Within rSCAN, V3As2 (space group P4/m) (remark: doubtful) is found to have a computed band gap of 0.00 eV.

ordered Hg0.5Zn0.5S0.75Se0.25 (space group R3m) was studied in PBEsol, where its formation enthalpy equals -0.43 eV/atom.

Within PET-OMat-S (machine-learned potential), ScAgNiGa (space group P-3m1) is found to have a Debye temperature (elastic) of 312.4 K.

Rb2MnF5 (space group P4/mmm) was studied in PBEsol, where its largest local magnetic moment (spin contribution) equals 3.644 Bohr magnetons. In the lab, it shows an ordered moment of 3.3 μB (for Mn, neutron powder diffraction).

Within B1WC, Li3N (space group Cmcm) is found to have a computed band gap of 2.32 eV. Measurements on Li3N (P6/mmm) find a band gap of 2.2 eV (300 K).

Within r²SCANh, Li2MnSiSe4 (space group I-42m) (+2.25% (001) biaxial strain) is found to have a computed band gap of 2.93 eV.

ordered TiS1.5Se0.5 (space group Pm) was studied in revTPSS (remark: doubtful: it includes the strain energy of another functional's geometry), where its formation enthalpy equals -1.29 eV/atom.

Within rev-vdW-DF2, P2O3 (space group P21/m) is found to have a CBM effective mass of 1.87 m0.